With PBE, we obtain for YLuO$_{3}$ (yttrium lutetium oxide) (R32, #155) a lattice constant a of 5.746 Å, a lattice constant c of 15.11 Å, a density of 7.194 g/cm³, a mean distance to the nearest neighbour of 2.224 Å, a shortest distance from O to its first shell of neighbours of 2.214 Å and a longest distance from O to its first shell of neighbours of 2.368 Å. With PBEsol, we obtain for AgInGa$_{2}$C$_{2}$ (silver indium gallium carbide) (P$\bar{3}$m1, #164) (pressure: 3 GPa) a lattice constant a of 3.366 Å, a lattice constant c of 9.284 Å, a density of 7.037 g/cm³, a mean distance to the nearest neighbour of 2.303 Å and a mean distance from the Ga site to its 3 nearest neighbours of 1.944 Å. With PBEsol, we obtain for AlInGa4P4As2 (Cm) a lattice constant a of 6.838 Å, a lattice constant b of 11.86 Å, a lattice constant c of 6.838 Å, a density of 4.415 g/cm³, a mean distance to the nearest neighbour of 2.386 Å and a β of the conventional cell of 109.7 °. Calculations on ordered Sn$_{0.5}$Ge$_{0.5}$O$_{2}$ (P2$_{1}$/c, #14) (+0.5% isotropic strain within the (001) plane) with PBEsol yield a lattice constant a of 5.502 Å, a lattice constant b of 4.660 Å, a lattice constant c of 5.475 Å, a density of 6.530 g/cm³, a mean distance to the nearest neighbour of 1.919 Å and a shortest distance from Ge to its first shell of neighbours of 1.874 Å. With PBEsol, we obtain for LaYAl$_{2}$O$_{6}$ (lanthanum yttrium aluminum oxide) (R32, #155) (+2.4% [0001] uniaxial strain) a lattice constant a of 5.298 Å, a lattice constant c of 13.18 Å, a density of 5.872 g/cm³, a mean distance to the nearest neighbour of 1.992 Å, a shortest distance from La to its first shell of neighbours of 2.389 Å and a longest distance from La to its first shell of neighbours of 2.389 Å. With PBEsol, we obtain for the Ni-Cu compound Ni$_{2}$Cu$_{3}$ (I4/mmm, #139) a lattice constant a of 2.482 Å, a lattice constant c of 17.67 Å, a density of 9.394 g/cm³, a mean distance to the nearest neighbour of 2.478 Å, a shortest distance from Cu to its first shell of neighbours of 2.477 Å and a longest distance from Cu to its first shell of neighbours of 2.528 Å. Calculations on SiO$_{2}$ (C2/c, #15) (+3% [001] uniaxial strain) with PBE yield a lattice constant a of 8.872 Å, a lattice constant b of 5.057 Å, a lattice constant c of 9.227 Å, a density of 2.067 g/cm³, a mean distance to the nearest neighbour of 1.624 Å and a shortest distance from O to its first shell of neighbours of 1.621 Å. Experimentally, unstrained SiO2 (amorphous, fused quartz) has a density of 2200 kg/m³ (298 K). Calculations on ordered ReS1.5Se0.5 (No. 156) (pressurized to 1.5 GPa) with r2SCAN+D3(BJ) yield a lattice constant a of 3.200 Å, a lattice constant c of 12.02 Å, a density of 8.534 g/cm³, a mean distance to the nearest neighbour of 2.402 Å and a mean distance from the Re site to its 6 nearest neighbours of 2.420 Å. With PBEsol, we obtain for ordered NaTa$_{0.5}$Nb$_{0.5}$O$_{3}$ (R3, #146) a lattice constant a of 5.492 Å, a lattice constant c of 13.65 Å, a density of 5.808 g/cm³, a mean distance to the nearest neighbour of 2.020 Å and a shortest distance from Ta to its first shell of neighbours of 1.926 Å. With PBE+D3(BJ), we obtain for NbWMo$_{2}$Se$_{8}$ (niobium tungsten molybdenum selenide) (P3m1, #156) (-1% isotropic strain within the (0001) plane) a lattice constant a of 3.281 Å, a lattice constant c of 25.43 Å, a density of 7.708 g/cm³, a mean distance to the nearest neighbour of 2.540 Å, a shortest distance from W to its first shell of neighbours of 2.536 Å and a longest distance from W to its first shell of neighbours of 2.536 Å. With r²SCAN, we obtain for HfNbTi$_{2}$O$_{8}$ (hafnium niobium titanium oxide) (Pmmm, #47) (-3.6% isotropic strain within the (001) plane) a lattice constant a of 2.953 Å, a lattice constant b of 6.381 Å, a lattice constant c of 6.821 Å, a density of 6.397 g/cm³, a mean distance to the nearest neighbour of 1.947 Å and a shortest distance from O to its first shell of neighbours of 1.873 Å. With r²SCAN, we obtain for Ga$_{7}$Te$_{10}$ (gallium telluride) (R32, #155) (pressure: 4 GPa) a lattice constant a of 13.91 Å, a lattice constant c of 17.48 Å, a density of 6.001 g/cm³, a mean distance to the nearest neighbour of 2.565 Å, a shortest distance from Te to its first shell of neighbours of 2.540 Å and a longest distance from Te to its first shell of neighbours of 2.644 Å. In experiments on Ga7Te10 (R32) at ambient pressure, a = 14.323, c = 17.855 Å (diffraction).